r2SCAN run on AgPbSF [P4/nmm, #129] finished: enthalpy of formation = -1.16 eV/atom
r2SCAN run on CmVO4 [I41/amd, #141] finished: enthalpy of formation = -3.17 eV/atom
r2SCAN run on PdCu5Au6 [Cmmm, #65] finished: imaginary part of the dielectric constant due to interband transitions at 0.5 eV = 75, imaginary part of the dielectric constant due to interband transitions at 0.75 eV = 23, imaginary part of the dielectric constant due to interband transitions at 1 eV = 10, imaginary part of the dielectric constant due to interband transitions at 1.25 eV = 6.5, imaginary part of the dielectric constant due to interband transitions at 1.5 eV = 7.4, imaginary part of the dielectric constant due to interband transitions at 2 eV = 10
r2SCAN run on Ca6Mg5Al [Immm, #71] finished: resistivity–mean free path product along the worst axis = 16.1 ×10⁻¹⁶ Ω m²
r2SCAN run on LaCrAsO [P4/nmm] finished: highest spin moment in any atom-centred sphere = 3.09 μB; vs measured: ordered moment 1.568 μB (for Cr, 295 K, neutron powder diffraction at room temperature)
r²SCAN+rVV10 run on BeHI [Cmc21] finished: intralayer electron effective mass = 0.37 m_e, electron density-of-states effective mass = 1.5 m_e, conduction band effective density of states N_c at room temperature = 4.5e+19 per cm³, energy offset of the second conduction band from the first = 0.46 eV, hole effective mass m_h* = 1.1 m_e, intralayer hole effective mass = 0.76 m_e
r2SCAN run on Y2Ru2In [P4/mbm] finished: average volume per atom = 21.2 Å3/atom
r²SCAN+rVV10 run on CsGaSe3 [P21/c, #14] finished: band gap pressure coefficient = -9.7 meV/GPa, calculated dE_g/d ln V = 0.15 eV, calculated direct band gap deformation potential ∂E_g,dir/∂ln V = -0.34 eV, bulk modulus B = 15.3 GPa